Simulation summary

We ran r²SCAN on Cr3Si-type AlNb3 and found that its density of states N(E) averaged over approximately E_F ± 0.2 eV is 1.485 states/eV per atom.
When ordered Sn0.125Ge0.875 (No. 8) (P = 2 GPa) is calculated with PBE, the density of states N(E) averaged over approximately E_F ± 0.2 eV is 0.031 states/eV per atom.
When Al2Ga2N3As (No. 156) (in the Ga2Al2N3P lattice) is calculated with PBE, the density of states N(E) averaged over approximately E_F ± 0.2 eV is 0.133 states/eV per atom.
When MnCu3KS4 (No. 215) (+0.75% biaxial strain parallel to (001)) is calculated with PBEsol, the density of states N(E) averaged over approximately E_F ± 0.2 eV is 0.578 states/eV per atom, the degree of spin polarisation around E_F is 100 %, the maximum site-projected spin moment is 2.569 μ_B, the strain energy is 0.205 meV per atom and the average in-plane stress (tensile positive) is 0.222 GPa.
When Sn6WTi (No. 12) is calculated with r²SCAN, the density of states N(E) averaged over approximately E_F ± 0.2 eV is 0.686 states/eV per atom, the degree of spin polarisation around E_F is 21.01 % and the maximum site-projected spin moment is 1.090 μ_B.
We ran PBEsol on an ultrathin sheet of NbS2 (+1.5% in-plane biaxial strain) and found that its density of states N(E) averaged over approximately E_F ± 0.2 eV is 0.878 states/eV per atom, its strain energy is 6.103 meV per atom and its mean normal membrane stress (tension positive) is 2.172 N/m.
We ran LDA on PdCs2F4 (No. 139) (in the Cs2CuF4 lattice) and found that its density of states N(E) averaged over approximately E_F ± 0.2 eV is 0.249 states/eV per atom.
When AlTi4CN4 (No. 160) is calculated with PW91, the density of states N(E) averaged over approximately E_F ± 0.2 eV is 0.323 states/eV per atom.
When Nb3TaCN3 (No. 25) (-0.5% uniaxial strain parallel to [001]) is calculated with rVV10, the density of states N(E) averaged over approximately E_F ± 0.2 eV is 0.371 states/eV per atom.
We ran LDA on TcNBr (No. 187) and found that its density of states N(E) averaged over approximately E_F ± 0.2 eV is 0.600 states/eV per atom.
When FeNbTe3 (P21/m) (no spin) is calculated with PBE, the density of states N(E) averaged over approximately E_F ± 0.2 eV is 0.902 states/eV per atom.
We ran PW91 on Fe2RuPd2Ni3 (Pmm2) (-0.75% biaxial strain in the (010) plane) and found that its density of states N(E) averaged over approximately E_F ± 0.2 eV is 0.947 states/eV per atom, its degree of spin polarisation around E_F is -13.65 % and its maximum site-projected spin moment is 3.080 μ_B.
We ran PBE on an ultrathin sheet of SnWTe4 and found that its density of states N(E) averaged over approximately E_F ± 0.2 eV is 0.590 states/eV per atom.
We ran rVV10 on Ti4VN5 (R-3m) and found that its density of states N(E) averaged over approximately E_F ± 0.2 eV is 0.459 states/eV per atom.
When NiLa2GeO6 (No. 123) is calculated with LDA, the density of states N(E) averaged over approximately E_F ± 0.2 eV is 0.133 states/eV per atom and the degree of spin polarisation around E_F is -29.28 %.
We ran LDA on 1T-MoTe2 and found that its density of states N(E) averaged over approximately E_F ± 0.2 eV is 0.390 states/eV per atom.
We ran PBEsol on Zr2NC (No. 166) and found that its density of states N(E) averaged over approximately E_F ± 0.2 eV is 0.251 states/eV per atom and its average v_F is 8.171 10⁵ m/s.
When MgYAuCd (F-43m) (on the lattice of MgYAuIn) is calculated with LAK, the density of states N(E) averaged over approximately E_F ± 0.2 eV is 0.465 states/eV per atom and the average v_F is 6.746 10⁵ m/s.
When Ba2CaOsO6 (Fm-3m) is calculated with PBEsol, the density of states N(E) averaged over approximately E_F ± 0.2 eV is 0.508 states/eV per atom, the degree of spin polarisation around E_F is 64.90 % and the maximum site-projected spin moment is 1.101 μ_B.
When PtCo3Fe4 (No. 123) (+2% biaxial strain in (100), no Poisson relaxation) is calculated with PBE, the density of states N(E) averaged over approximately E_F ± 0.2 eV is 0.995 states/eV per atom, the degree of spin polarisation around E_F is -68.89 %, the maximum site-projected spin moment is 2.866 μ_B, the strain energy is 11.31 meV per atom and the average in-plane stress (tensile positive) is 7.255 GPa.
In the lab, unstrained Fe0.6Ni0.4 (alloy, Fm-3m) shows an ordered moment of 2.44 μB (polycrystal, for Fe, 298 K, disordered, neutron scattering). We ran PBE on Ni2Fe3 (No. 123) (+2.4% biaxial strain parallel to (001)) and found that its density of states N(E) averaged over approximately E_F ± 0.2 eV is 0.723 states/eV per atom, its degree of spin polarisation around E_F is -55.92 %, its maximum site-projected spin moment is 2.695 μ_B and its average in-plane stress (tensile positive) is 4.426 GPa.
When B1 HfN is calculated with r²SCAN, the density of states N(E) averaged over approximately E_F ± 0.2 eV is 0.308 states/eV per atom and the average v_F is 10.90 10⁵ m/s.
We ran WC on B2 ScRu (Pm-3m) (at 4 GPa) and found that its density of states N(E) averaged over approximately E_F ± 0.2 eV is 0.853 states/eV per atom and its average v_F is 5.511 10⁵ m/s.
When Pt3Zn2La (No. 65) (-0.8% uniaxial strain parallel to [010]) is calculated with PBEsol (remark: doubtful: the k-mesh, or the interpolation on it, may be too coarse), the density of states N(E) averaged over approximately E_F ± 0.2 eV is 0.530 states/eV per atom.
Experimentally, TiSi (Pnma) has a Young's modulus of 255 GPa (polycrystal, nanoindentation at 50 mN). When TiSi (No. 65) is calculated with PBEsol, the density of states N(E) averaged over approximately E_F ± 0.2 eV is 0.566 states/eV per atom, the shear modulus (VRH average) is 58.16 GPa and the Young's modulus E in the Hill approximation is 153.7 GPa.
When an ultrathin sheet of SnCuO2 is calculated with LDA (remark: doubtful), the density of states N(E) averaged over approximately E_F ± 0.2 eV is 0.225 states/eV per atom.
We ran PBE on Nb4CN3 (No. 65) (shear strain of +4.5% between the [001] and [100] directions) and found that its density of states N(E) averaged over approximately E_F ± 0.2 eV is 0.414 states/eV per atom, its strain energy is 15.47 meV per atom and its shearing stress is 9.931 GPa.
We ran r2SCAN+rVV10 on Pb3BiCs2 (No. 166) (remark: doubtful) and found that its density of states N(E) averaged over approximately E_F ± 0.2 eV is 0.523 states/eV per atom.
As measured, SnFe3 (P63/mmc) has an ordered moment of 2.27 μB (single crystal, for Fe, 2 K, SQUID saturation magnetisation per Fe). We ran r²SCAN on hexagonal SnFe3 and found that its density of states N(E) averaged over approximately E_F ± 0.2 eV is 0.552 states/eV per atom, its degree of spin polarisation around E_F is -31.95 % and its maximum site-projected spin moment is 2.721 μ_B.
We ran PBE on SnZrS4 (No. 115) (remark: doubtful) and found that its density of states N(E) averaged over approximately E_F ± 0.2 eV is 0.108 states/eV per atom.
When ordered W0.875Mo0.125 (No. 12) (-1.2% biaxial strain parallel to (001)) is calculated with SCAN, the density of states N(E) averaged over approximately E_F ± 0.2 eV is 0.432 states/eV per atom.
When NbN (hexagonal epsilon, P63/mmc) is measured, the shear modulus is 201 GPa (ceramic, 300 K, ultrasonic measurements). When NbN (ε, hexagonal, P63/mmc) is measured, the Young's modulus is 480 GPa. We ran PBEsol on delta′-NbN (No. 194) (relaxed from P63/mmc) and found that its density of states N(E) averaged over approximately E_F ± 0.2 eV is 0.206 states/eV per atom, its average v_F is 4.716 10⁵ m/s, its shear modulus (VRH average) is 209.7 GPa, its Young's modulus E in the Hill approximation is 522.5 GPa, its stiffness matrix element C11 is 616.5 GPa and its stiffness matrix element C12 is 230.2 GPa.